Computed values

Task: estimate the PET-OMat-S (machine-learned potential) result for Co5Cu in Cmmm, no. 65.
Answer: energy of formation 0.1 eV/atom

Q: What does DFT-LDA give for hexagonal barium difluoride (under an applied pressure of 12 GPa)?
A: The mean electron mass is 0.49 m_e.

Q: What does AM05 give for GaMg2 in P-62c, no. 190?
A: The density of states within about 0.4 eV of the Fermi level is 0.347 states/eV per atom.

Q: What does HSE06 hybrid DFT give for AgNaPbSe2 in P2/c, no. 13?
A: The computed band gap is 1.5 eV.

Q: What does MACE-MPA-0 (machine-learned potential) give for Ba2MoO6Sc in Fm-3m, no. 225?
A: The lowest optical phonon at the zone centre (negative if imaginary) is -105.8 cm⁻¹.

Task: estimate the r2SCAN meta-GGA result for FeIr3Ni2 in Cmmm.
Answer: density of states within about 0.2 eV of the Fermi level 1.059 states/eV per atom, spin polarisation near the Fermi level 24.81 %, shear modulus (Hill average) 127.6 GPa, Young's modulus (Hill average) 331.0 GPa, largest spin moment on one atom 3.166 μB and Poisson's ratio (Hill average) 0.297

Q: What does LDA+U give for SnVF5 in Immm (spins ferromagnetic)?
A: The net moment is 0.3 μB/atom.

Q: What does HSE06+BSE give for Cl6In2Zr in P-3m1, no. 164?
A: The binding energy of the lowest direct exciton is 0.749 eV and the refractive index at 589 nm with excitons is 2.353.

Task: estimate the HISS+SOC result for Ta8Ru3Zn in P4/mmm.
Answer: computed band gap 0.0 eV

Task: estimate the rev-vdW-DF2 result for Pb2SSe2Sn2Te in Cm, no. 8.
Answer: lattice constant a 14.87 Å, lattice constant b 4.305 Å, lattice constant c 8.807 Å, density 7.046 g/cm³, mean distance to the nearest neighbour 2.800 Å and β of the conventional cell 125.9 °

Task: estimate the WC result for CoRhTiTl in F-43m, no. 216 (remark: doubtful: it includes the strain energy of another functional's geometry).
Answer: energy of formation -0.2 eV/atom

Q: What does DFT (PBEsol) give for AlCl6Cs2Tl in P4/mmm, no. 123?
A: The density of states within about 0.2 eV of the Fermi level is 0.113 states/eV per atom.

Task: estimate the DFT (PBEsol) result for GaN4Sc2Y in Cm, no. 8.
Answer: hole mass (harmonic mean over directions) 0.506 m_e, shear modulus (Hill average) 100.2 GPa, Young's modulus (Hill average) 253.3 GPa, Poisson's ratio (Hill average) 0.265 and longitudinal speed of sound in a polycrystal 7.611 km/s

Task: estimate the revM11 result for AuBi2K5 in R-3m, no. 166.
Answer: computed smallest direct gap 4.612 eV

Task: estimate the PET-OMat-S (machine-learned potential) result for C7Si5V2 in R3m, no. 160.
Answer: shear modulus (Hill average) 109.2 GPa, Young's modulus (Hill average) 277.1 GPa, elastic constant C11 390.2 GPa, elastic constant C12 109.1 GPa, elastic constant C13 96.30 GPa and elastic constant C33 409.6 GPa

Task: estimate the DFT (PBEsol) result for neptunium in P4/nmm, no. 129.
Answer: lowest optical phonon at the zone centre (negative if imaginary) 82.40 cm⁻¹

Q: What does DFT (PBEsol) give for BeHg3S4 in I-42m, no. 121?
A: The hole mass (harmonic mean over directions) is 0.163 m_e, the shear modulus (Hill average) is 23.02 GPa, the Young's modulus (Hill average) is 62.06 GPa, the elastic constant C11 is 87.78 GPa and the elastic constant C12 is 58.89 GPa.

Task: estimate the OFR2 result for C12H16NiO2S8 in P-1, no. 2 (under an applied pressure of 2 GPa) (remark: doubtful).
Answer: mean electron mass 2.12 m_e

Task: estimate the PET-OMat-S (machine-learned potential) result for PtGe3SSe3 in Cm.
Answer: lowest optical phonon at the zone centre (negative if imaginary) 26.47 cm⁻¹

Task: estimate the r2SCAN meta-GGA result for Mg2O6ScW in R3, no. 146 (ordering with R3 symmetry, 100% of pairs unlike).
Answer: density of states within about 0.4 eV of the Fermi level 0.558 states/eV per atom

Q: What does HSE06 hybrid DFT give for Al5Sb3Se3 in Pmm2, no. 25?
A: The longest distance from Se to its first shell of neighbours is 2.514 Å.

Task: estimate the r2SCAN meta-GGA result for rock-salt indium monophosphide (uniaxial [110] strain of +0.8%).
Answer: density of states within about 0.2 eV of the Fermi level 0.508 states/eV per atom, mean Fermi velocity 6.944 10⁵ m/s, energy relative to the unstrained cell 0.500 meV/atom and uniaxial stress, positive in tension 0.951 GPa

Task: estimate the r2SCAN meta-GGA result for AsCd2Cl in R3m, no. 160.
Answer: energy of formation -0.5 eV/atom

Task: estimate the optPBE-vdW result for BiCeO2Te in P21/m, no. 11.
Answer: density of states within about 0.2 eV of the Fermi level 1.347 states/eV per atom, spin polarisation near the Fermi level 88.43 % and largest spin moment on one atom 0.833 μB

Q: What does HSE06+D3 give for C9H7P3 in P-1, no. 2 (under biaxial strain of +2% in the (001) plane, other dimensions fixed)?
A: The computed band gap is 2.0 eV.

Q: What does HISS+SOC give for xenon in Im-3m, no. 229 (remark: doubtful: it includes the strain energy of another functional's geometry)?
A: The energy relative to the fcc structure is 2.69 meV/atom.

Task: estimate the DFT (PBEsol) result for O4Rb4Ru in C2/m, no. 12.
Answer: energy of formation -1.2 eV/atom

Q: What does AM05 give for cadmium(II) telluride in P63/mmc, no. 194 (under an applied pressure of 4 GPa)?
A: The volume is 31 Å³/atom.
In the lab, CdTe (F-43m) at ambient pressure shows a volume of 34.01 Å³/atom (diffraction).

Task: estimate the r2SCAN+SOC result for BiLi6O8Ta in Fmm2, no. 42 (uniaxial [010] strain of -3%).
Answer: computed band gap 2.7 eV

Task: estimate the SevenNet-0 (machine-learned potential) result for AgNiPd4Sn2 in Pmmm, no. 47.
Answer: bulk modulus 136 GPa

Q: What does DFT (PBEsol) give for La2Co2Si in R-3m (remark: without LO-TO splitting)?
A: The top optical phonon is 395 cm-1.

Task: estimate the DFT (PBEsol) result for calcium metastannate in R-3, no. 148.
Answer: computed band gap 3.0 eV
In the lab, it shows a band gap of 4.4 eV (powder, optical absorption).